ScZr₂ in Cmcm; DFT-r2SCAN; dω_max/dP: 3.4 cm-1/GPa; Grueneisen coefficient of the highest-lying vibrational mode: 1.30; lowest Grüneisen parameter among modes from 50 cm-1 upward: -0.2; incompressibility: 82 GPa
Pb₂ZrTiO₆ in Cm; DFT-r2SCAN; dω_max/dP: 6.8 cm-1/GPa; Grueneisen coefficient of the highest-lying vibrational mode: 1.06; incompressibility: 113 GPa; vs experimental value: PbZr0.5Ti0.5O3 (alloy): bulk modulus = 76 GPa (ceramic, sample possibly porous)
SrIrGe₃ in I4mm; DFT-r2SCAN; dω_max/dP: 4.5 cm-1/GPa; Grueneisen coefficient of the highest-lying vibrational mode: 1.83; lowest Grüneisen parameter among modes from 50 cm-1 upward: 1.1; incompressibility: 95 GPa
Ga₄GeSb₂Te in I4̄2m; r2SCAN+rVV10; dω_max/dP: 5.9 cm-1/GPa; Grueneisen coefficient of the highest-lying vibrational mode: 1.19; lowest Grüneisen parameter among modes from 50 cm-1 upward: -1.7; incompressibility: 56 GPa
CaZnCo₂F₈ in Cmmm; r2SCAN+U; dω_max/dP: 8.1 cm-1/GPa; Grueneisen coefficient of the highest-lying vibrational mode: 1.63; lowest Grüneisen parameter among modes from 50 cm-1 upward: -7.7; incompressibility: 101 GPa
Tb₂TiO₅ in Pnma; DFT-r2SCAN; dω_max/dP: 4.1 cm-1/GPa; Grueneisen coefficient of the highest-lying vibrational mode: 0.71; lowest Grüneisen parameter among modes from 50 cm-1 upward: -1.1; incompressibility: 149 GPa
TaO₂ in Pbca; DFT-r2SCAN; dω_max/dP: 4.6 cm-1/GPa; Grueneisen coefficient of the highest-lying vibrational mode: 1.25; lowest Grüneisen parameter among modes from 50 cm-1 upward: -0.19; incompressibility: 216 GPa
CaCu5-type ThIr₅; DFT-r2SCAN; dω_max/dP: 2.5 cm-1/GPa; Grueneisen coefficient of the highest-lying vibrational mode: 3.17; lowest Grüneisen parameter among modes from 50 cm-1 upward: 2.3; incompressibility: 263 GPa
Sr₂Ti₂As₂OF₂ in I4/mmm; DFT-r2SCAN; dω_max/dP: 11.0 cm-1/GPa; Grueneisen coefficient of the highest-lying vibrational mode: 1.60; lowest Grüneisen parameter among modes from 50 cm-1 upward: 0.25; incompressibility: 76 GPa
Pt₃Ga in I4/mcm; DFT-r2SCAN; dω_max/dP: 1.7 cm-1/GPa; Grueneisen coefficient of the highest-lying vibrational mode: 1.70; lowest Grüneisen parameter among modes from 50 cm-1 upward: -0.1; incompressibility: 232 GPa
Hf₄CN₃ in R3̄m; DFT-r2SCAN; dω_max/dP: 3.2 cm-1/GPa; Grueneisen coefficient of the highest-lying vibrational mode: 1.39; lowest Grüneisen parameter among modes from 50 cm-1 upward: 1.27; incompressibility: 270 GPa
AgBSe₂ in I4̄2d; DFT-r2SCAN; dω_max/dP: 8.6 cm-1/GPa; Grueneisen coefficient of the highest-lying vibrational mode: 1.16; lowest Grüneisen parameter among modes from 50 cm-1 upward: 0.67; incompressibility: 78 GPa
olivine FePO₄ in Pnma; r2SCAN+U; dω_max/dP: 4.7 cm-1/GPa; Grueneisen coefficient of the highest-lying vibrational mode: 0.23; lowest Grüneisen parameter among modes from 50 cm-1 upward: -0.26; incompressibility: 60 GPa; vs experimental value: FePO4 (P3121): bulk modulus = 24.2 GPa (high-pressure neutron powder diffraction)
MgSn₂O₃ in Pnma; DFT-r2SCAN; dω_max/dP: 7.6 cm-1/GPa; Grueneisen coefficient of the highest-lying vibrational mode: 0.63; lowest Grüneisen parameter among modes from 50 cm-1 upward: 0.02; incompressibility: 47 GPa
LaSc₃(BO₃)₄ in C2/c; DFT-r2SCAN; dω_max/dP: 5.9 cm-1/GPa; Grueneisen coefficient of the highest-lying vibrational mode: 0.64; lowest Grüneisen parameter among modes from 50 cm-1 upward: -1.4; incompressibility: 145 GPa
C14 Laves phase YbCd₂; DFT-r2SCAN; dω_max/dP: 7.0 cm-1/GPa; Grueneisen coefficient of the highest-lying vibrational mode: 2.05; lowest Grüneisen parameter among modes from 50 cm-1 upward: 1.4; incompressibility: 52 GPa
CaMg2Au in Cmcm; DFT-r2SCAN; dω_max/dP: 6.8 cm-1/GPa; Grueneisen coefficient of the highest-lying vibrational mode: 1.25; lowest Grüneisen parameter among modes from 50 cm-1 upward: 0.8; incompressibility: 46 GPa
Ag₂InBSe₄ in I4̄; DFT-r2SCAN; dω_max/dP: 10.7 cm-1/GPa; Grueneisen coefficient of the highest-lying vibrational mode: 1.25; lowest Grüneisen parameter among modes from 50 cm-1 upward: 0.7; incompressibility: 62 GPa
CrB-type NbB; DFT-r2SCAN; dω_max/dP: 3.9 cm-1/GPa; Grueneisen coefficient of the highest-lying vibrational mode: 1.77; lowest Grüneisen parameter among modes from 50 cm-1 upward: 1.33; incompressibility: 272 GPa
MnMoN₂ in Pbcm; DFT-r2SCAN; dω_max/dP: 2.4 cm-1/GPa; Grueneisen coefficient of the highest-lying vibrational mode: 0.88; lowest Grüneisen parameter among modes from 50 cm-1 upward: 0.59; incompressibility: 252 GPa
Sr₁₉In₈N₇ in Fm3̄m; r2SCAN+rVV10; dω_max/dP: 12.7 cm-1/GPa; Grueneisen coefficient of the highest-lying vibrational mode: 1.15; lowest Grüneisen parameter among modes from 50 cm-1 upward: 0.0; incompressibility: 42 GPa
BaPr₂ZnS₅ in I4/mcm; DFT-r2SCAN; dω_max/dP: 6.3 cm-1/GPa; Grueneisen coefficient of the highest-lying vibrational mode: 1.10; lowest Grüneisen parameter among modes from 50 cm-1 upward: 0.67; incompressibility: 66 GPa
BaMg₄Ge₃ in P4/mmm; DFT-r2SCAN; dω_max/dP: 6.1 cm-1/GPa; Grueneisen coefficient of the highest-lying vibrational mode: 1.02; lowest Grüneisen parameter among modes from 50 cm-1 upward: 1.0; incompressibility: 52 GPa
LaY₇O₁₂ in C2/c; DFT-r2SCAN; dω_max/dP: 5.5 cm-1/GPa; Grueneisen coefficient of the highest-lying vibrational mode: 1.35; lowest Grüneisen parameter among modes from 50 cm-1 upward: -2.4; incompressibility: 146 GPa